First-principles data

Crystal  Symmetry  System  Method  Remark  Atomic volume [A^3/atom]  lab value
BaIrNiAg  R3m, No. 160  -  DFT (PBEsol)  -  21.9  -
Sr₂ScO₃Cl  P4/nmm, No. 129  -  DFT (PBEsol)  -  16.4  -
ordered Sn₀.₅Ge₀.₅O₂  I-4m2, No. 119  -2.4% isotropic strain within the (001) plane  SG4  -  11.9  -
Sc₃Zn₂Ga  P-3m1, No. 164  +1.6% isotropic strain within the (0001) plane  r2SCAN meta-GGA  -  19.0  -
Rb₂MgI₄  I4/mmm, No. 139  -  r2SCAN meta-GGA  -  44.1  -
rhombohedral AlF₃  -  -  DFT-LDA  -  10.2  volume 10.90 Å³/atom (diffraction)
ordered BaS₀.₂₅Se₀.₇₅  Cmmm, No. 65  -  r2SCAN+SOC  -  35.8  -
HfSH₂  R3m, No. 160  -  DFT (PBEsol)  -  10.6  -
RbSnScF6  P1  -  r2SCAN meta-GGA  doubtful  17.1  -
ordered Ge₀.₂₅Si₀.₇₅  P3m1, No. 156  -  DFT (PBEsol)  -  20.6  -
wurtzite-derived Mg₂SbN₃  Cmc2₁, No. 36  -  vdW-DF3-opt1  -  13.6  -
PdAl3  P21/m  -  r2SCAN meta-GGA  -  15.4  -